Task: estimate the r²SCAN+D3(BJ) result for triclinic C14H12N2O4 (P-1, #2).
Answer: ΔHf -0.3 eV atom⁻¹

Task: estimate the PET-MAD-S 1.6 (machine-learned potential) result for hexagonal Hf2CAs (P6_3/mmc, #194) (biaxially strained by +2% in the (0001) plane, cell otherwise fixed).
Answer: elastic strain energy 13.60 meV per atom and average in-plane normal stress (+ tensile, − compressive) 6.690 GPa

Task: estimate the HSE06 hybrid DFT result for tetragonal Al2Co5Ni (I4/mmm, #139).
Answer: net magnetization 1.0 μB per atom

Q: What does PBEsol+DMFT give for orthorhombic Mn4PdPt (Amm2, #38)?
A: The largest screened d-shell local moment in the paramagnetic phase is 2.630 Bohr magnetons and the maximum instantaneous local moment of a d shell is 3.108 Bohr magnetons.

Task: estimate the HSE06+D3 result for triclinic pentacene (P-1, #2) (at p = 0.5 GPa).
Answer: volume 9 Å3/atom
When C22H14 (P-1) at ambient pressure is measured, the volume is 9.68 Å³/atom (293 K, diffraction).

Q: What does HISS give for α-MoB2 (P6/mmm) (+1% uniaxial strain along [1-100], other dimensions held)?
A: The N(E) within ~0.2 eV of EF is 0.394 states/eV per atom, the mean Fermi speed is 7.950 10⁵ m/s, the elastic strain energy is 1.833 meV per atom and the uniaxial stress σ (positive in tension) is 6.719 GPa.

Task: estimate the r²SCAN+D3(BJ) result for orthorhombic carbon dioxide (Pbcn, #60) (remark: doubtful: two programs disagree under rVV10).
Answer: volume 14 Å3/atom
Experiment gives CO2 (Pa-3) a volume of 14.82 Å³/atom (150 K, diffraction).

Task: estimate the MACE-MPA-0 (machine-learned potential) result for orthorhombic TlGaO2 (Ima2, #46).
Answer: Hill shear modulus 18.62 GPa, VRH Young's modulus 50.87 GPa, Poisson's ratio (Hill) 0.366, vL (polycrystal) 3.393 km s⁻¹, isotropic aggregate VS 1.560 km s⁻¹ and Debye temperature derived from elastic moduli 205.1 K

Task: estimate the r²SCAN+rVV10 result for rhombohedral Ga4BN4As (R3m, #160) (at p = 1 GPa).
Answer: volume change -1.181 %

Q: What does r²SCAN+D3(BJ) give for trigonal TaSn2SSe5 (P3m1, #156)?
A: The volume is 24 Å3/atom.

Q: What does HSE06 hybrid DFT give for orthorhombic AgCuHgGeTe4 (Ama2, #40) (remark: doubtful: it includes the strain energy of another functional's geometry)?
A: The ΔHf is -0.1 eV atom⁻¹.

Task: estimate the SOGGA11 result for monoclinic Al5GaNP3As2 (Pm, #6).
Answer: calculated energy band gap 0.0 eV